Q: What does LDA give for a 2D slab of Br2 Cd1 (in the unit cell of CdCl2)?
A: The ionization energy is 7.2 eV.

Q: What does PET-OMat-S (machine-learned potential) give for MnCoGe (P63/mmc) (-2% biaxial strain in the (0001) plane)?
A: The ΔE vs. the undeformed cell is 11.81 meV per atom and the half-trace of the in-plane stress tensor (compression negative) is -7.987 GPa.

Task: estimate the PET-OMat-S (machine-learned potential) result for tetragonal Ge1 Pd1 (I-4m2, #119).
Answer: atomic volume 17 Å^3/atom
Measurements on Ge1 Pd1 (Pnma) find a volume of 15.75 Å³/atom (diffraction).

Q: What does PBEsol give for rhombohedral ordered Ge0.3Si0.7 (R3m, #160)?
A: The formation energy from the elements is 0.0 eV per atom.